Q: What does r2SCAN+SOC give for RuCoCu2Al6 in P3m1?
A: The D(E) averaged from about 0.4 eV below to about 0.4 eV above E_F is 0.387 states/eV per atom.

Q: What does HSE give for Zr incorporated on the Sc sublattice (4-fold site) in AgSc5Se8 in I-4m2, No. 119 (1 in every 10 substituted) (remark: doubtful: it includes the strain energy of another functional's geometry)?
A: The substitution energy E_sub is 2.10 eV.

Q: What does MS2 give for Cd incorporated on the Mg sublattice (7-fold site) in Sn3Mg6Ba2 in P31m, No. 157 (1 in every 18 substituted)?
A: The D(E) averaged from about 0.4 eV below to about 0.4 eV above E_F is 0.350 states/eV per atom.

Task: estimate the PET-OMat-S (machine-learned potential) result for In2Au in I4/mcm, No. 140 (remark: doubtful: it relaxed to a cell whose proportions differ from the given one's by over 8%).
Answer: stiffness matrix element C44 10.33 GPa, ν_H 0.407, longitudinal acoustic velocity (polycrystalline average) 2.592 km/s, polycrystalline shear wave velocity 1.025 km/s and Debye temperature from elastic wave velocities 120.5 K
In the lab, In2Au (Fm-3m) shows a Debye temperature of 187 K.

Task: estimate the optB88-vdW result for the (0001) RhIr2Sc4 surface in R-3m, No. 166 (7.3 Å thick film).
Answer: E_vac − E_F 2.28 eV

Q: What does r²SCAN give for the (111) NpCs2Br6 surface in Fm-3m, No. 225 (6.3 Å thick film)?
A: The magnetization M is 0.33 μ_B/atom.

Q: What does PET-OMat-S+D3(BJ) (machine-learned potential) give for Al4Se4TeS in Pmm2?
A: The V/N is 27.0 Å^3/atom.

Q: What does GAM give for the (001) InTiHf3 surface in Cmcm, No. 63 (4.4 Å thick film)?
A: The E_vac − E_F is 3.62 eV.

Task: estimate the DFT-LDA result for a neutral Zr vacancy in Zr3InB in Pm-3m (35-atom cell, from the pure elements) (remark: doubtful: it includes the strain energy of another functional's geometry).
Answer: formation enthalpy 3.78 eV

Task: estimate the SCAN+rVV10 result for the (10-10) γ-manganese(II) selenide surface (7.2 Å thick film) (remark: not the ground state).
Answer: ionisation energy 4.85 eV

Q: What does SevenNet-l3i5+D3(BJ) (machine-learned potential) give for Cs2NaLaBr4Cl2 in I4/mmm?
A: The ΔH_f is -2.16 eV per atom.

Q: What does r²SCAN give for Ni4Co in I4/m, No. 87?
A: The magnetization M is 0.95 μ_B/atom.

Q: What does rVV10 give for VSn4S5Se5 in P3m1?
A: The D(E) averaged from about 0.4 eV below to about 0.4 eV above E_F is 0.310 states/eV per atom, the spin polarization ratio near the Fermi energy is 56.16 % and the maximum local spin moment is 1.400 Bohr magnetons.

Q: What does GGA-PBEsol give for an atomically thin sheet of V2Pd3S8?
A: The unit cell dimension a is 7.106 Å and the thickness between the outermost atoms is 7.943 Å.

Q: What does MACE-MPA-0 (machine-learned potential) give for Sr2CaMg3 in P4/mmm?
A: The ΔH_f is -0.06 eV per atom.

Task: estimate the OFR2 result for Hf incorporated on the Zr sublattice in AgTi2ZrN in P4/mmm, No. 123 (x_Hf = 25%).
Answer: D(E) averaged from about 0.4 eV below to about 0.4 eV above E_F 0.767 states/eV per atom

Task: estimate the N12 result for neutral Ir on the Mg site (next to 1 Cu, 2 Ir, 5 La and 4 Mg) in CuIrLa2Mg4 in Amm2, No. 38 (24-atom simulation cell).
Answer: D(E) averaged from about 0.4 eV below to about 0.4 eV above E_F 0.636 states/eV per atom

Q: What does GGA-PBEsol give for In6Sn7 in R-3m?
A: The V/N is 27.7 Å^3/atom.

Task: estimate the GGA-PBEsol result for SnTi4SiN2 in P-6m2, No. 187.
Answer: D(E) averaged from about 0.4 eV below to about 0.4 eV above E_F 0.562 states/eV per atom

Task: estimate the HSE result for a (110)-oriented slab of Al4CoRh5 (~8 Å thick, outermost Al replaced by Ni).
Answer: magnetization M 0.73 μ_B/atom

Q: What does r²SCAN give for Sb incorporated on the Zn sublattice in ZnCd3O4 in Pmn21, No. 31 (1 in every 4 substituted)?
A: The computed maximum gap around the Fermi energy is 0.961 eV and the computed energy separation between the highest filled and lowest empty states is 0.000 eV.
When undoped ZnCd3O4 (alloy, Fm-3m) is measured, the optical gap is 2.8 eV.

Q: What does GGA-PBEsol give for the (11-20) ReBaF6 surface in R-3m, No. 166 (3.7 Å thick film)?
A: The magnetization M is 0.38 μ_B/atom.

Task: estimate the DFT-LDA result for N substituting for Te in V2Te in P4/nmm (1 in 8).
Answer: D(E) averaged from about 0.4 eV below to about 0.4 eV above E_F 0.811 states/eV per atom

Task: estimate the sX-LDA result for the (11-20) surface of InAl4P3Sb2 in R3m (6.2 Å film).
Answer: computed bandgap energy 0.55 eV